LaZnPO [R-3m]; MACE-MPA-0 (machine-learned potential) (remark: without LO-TO splitting); highest Γ-point phonon frequency: 394 cm^-1
Na2PtC6N6 [P-31m]; HSE (remark: doubtful); directionally averaged hole effective mass (harmonic mean): 3.208 mₑ
Mn2AgSnSe4 [I-42m]; GGA-PBEsol; ΔE_f: -0.24 eV/atom
AgSn2InTe4 [P2/m], +3% biaxial strain in the (100) plane, other dimensions held; r²SCAN; mean distance to the closest neighbouring atom: 3.120 Å; minimum first-shell coordination distance d_min of In: 3.108 Å; longest In bond length in the first coordination shell: 3.139 Å
Pt5Zn3 [Cmmm], ε_[001] = +2%, uniaxial; LDA; near-Fermi-level density of states (DOS, window half-width ≈ 0.2 eV): 0.530 states/eV per atom
BiSbSe3 [P-1]; MACE-MPA-0 (machine-learned potential); transverse acoustic velocity v_T in polycrystalline form: 1.229 km s⁻¹; Debye temperature from elastic wave velocities: 128.4 K
EuZnIn [Imm2]; GGA-PBEsol; spin polarization near the Fermi level: 73.65 %; maximum local spin moment: 6.812 Bohr magnetons
BaNbSb2 [R-3m]; HSE; computed energy band gap: 0.00 eV
C6H6S6 [P21/c], under 4.5 GPa; HSE06+D3; computed minimum vertical band gap: 3.311 eV
Li2CdSiS2Se2 [Cc]; r²SCAN; V/N: 22.1 Å^3/atom
D03 triiron aluminide; LDA (remark: doubtful); magnetocrystalline anisotropy energy (MAE, easy axis positive): 0.000 meV/atom; uniaxial magnetocrystalline anisotropy constant K_u (positive for easy axis): 0.000 MJ/m³; orbital part of the moment on the most strongly magnetic element: 0.018 Bohr magnetons [experiment: magnetic anisotropy constant -0.008 MJ/m³ (Fe3Al-type ordered, 298 K, K1, annealed, ordered)]
ZrNbNi2Si4 [P4mm]; PET-OMat-S (machine-learned potential); V/N: 14.6 Å^3/atom
TaNb2Si6 [P1]; vdW-DF-cx (remark: doubtful: it includes the strain energy of another functional's geometry); ΔE_f: -0.58 eV/atom
Ti2SnHfS8 [P3m1]; rev-vdW-DF2 (remark: doubtful: the gap is so narrow that the bands may be inverted); directionally averaged hole effective mass (harmonic mean): 0.801 mₑ
cubic perovskite barium titanate; r²SCAN; G_H: 118.7 GPa; modulus of elasticity (Hill average): 292.1 GPa; elastic stiffness c11: 315.5 GPa; elastic stiffness c12: 113.0 GPa; elastic stiffness c44: 132.0 GPa [experiment: Young's modulus 120 GPa (cubic, ceramic, above Tc), C11 214 GPa (cubic), C12 140 GPa (cubic), C44 108 GPa (cubic, single crystal, paraelectric phase); BaTiO3 (tetragonal, P4mm): shear modulus 67 GPa (polycrystal, 293 K, isotropic average from single-crystal data)]
ZnV2Se4 [C2/m]; PBEsol+DMFT; computed energy band gap: 0.00 eV
Ti5Mo4 [P-3m1], (10-10)-plane biaxial strain: +2.4%; GGA-PBEsol; near-Fermi-level density of states (DOS, window half-width ≈ 0.2 eV): 1.279 states/eV per atom; strain energy: 9.024 meV/atom; mean in-plane stress σ_∥ (positive = tensile): 3.498 GPa
TiTa2Mo4 [C2/m]; WC (remark: doubtful: it includes the strain energy of another functional's geometry); ΔE_f: -0.11 eV/atom
K3Ag2AuAs2 [C2/m]; HSE; computed energy band gap: 1.65 eV
WC-type zirconium monotelluride, ε_[11-20] = +2.4%, uniaxial; GGA-PBEsol; near-Fermi-level density of states (DOS, window half-width ≈ 0.2 eV): 0.157 states/eV per atom; mean Fermi speed: 2.991 10⁵ m/s; strain energy: 3.692 meV/atom; σ (uniaxial, tension positive): 2.149 GPa
ZrV2S [Cmcm]; GGA-PBEsol; ΔE_f: -0.83 eV/atom
alpha-lithium nitride, (0001)-plane biaxial strain: +1%; r²SCAN+D4; computed minimum vertical band gap: 1.700 eV
C8H6N2O2S4 [P-1], under 6 GPa; r²SCAN+rVV10; V/N: 9.8 Å^3/atom [experiment: C8H6N2O2S4 (P-1) at ambient pressure: volume 12.81 Å³/atom (298 K, diffraction)]
WTe3Se8 [R-3m]; HSE (remark: doubtful: it includes the strain energy of another functional's geometry); ΔE_f: 0.01 eV/atom
Sc9Al3O2 [P-3m1], ε_[11-20] = -3.6%, uniaxial; r²SCAN; a-axis length: 6.224 Å; c lattice constant: 7.695 Å; density: 3.412 g/cm^3; mean distance to the closest neighbouring atom: 2.362 Å; minimum first-shell coordination distance d_min of O: 2.156 Å; longest O bond length in the first coordination shell: 2.230 Å
Pb3HgTe4 [P-43m]; LDA; computed energy band gap: 0.00 eV
CaSc2HfO6 [P-6m2]; GGA-PBEsol; computed energy band gap: 0.00 eV
barium tetragermanate [P321], (11-20)-plane biaxial strain: -0.8%; r²SCAN (remark: without LO-TO splitting); highest Γ-point phonon frequency: 909 cm^-1
NiTa2Se6 [C2/m]; GGA-PBEsol (remark: doubtful: it includes the strain energy of another functional's geometry); ΔE_f: -0.64 eV/atom
moganite (silica), applied [010]–[001] shear of +4.5%; GGA-PBEsol; directionally averaged hole effective mass (harmonic mean): 3.004 mₑ; strain energy: 0.916 meV/atom; shearing stress (τ): 0.506 GPa
dicobalt boride [I4/mcm], ε_[110] = -0.5%, uniaxial; SOGGA11; near-Fermi-level density of states (DOS, window half-width ≈ 0.2 eV): 1.137 states/eV per atom; spin polarization near the Fermi level: -51.75 %; maximum local spin moment: 1.026 Bohr magnetons; strain energy: 0.149 meV/atom; σ (uniaxial, tension positive): -1.306 GPa [experiment: unstrained Co2B (tetragonal CuAl2-type, I4/mcm): ordered moment 0.8 μB (for Co)]
BaSr3Pb4Bi4S2 [Amm2]; BLYP (remark: doubtful: the gap is so narrow that the bands may be crossed or inverted); computed minimum vertical band gap: 0.078 eV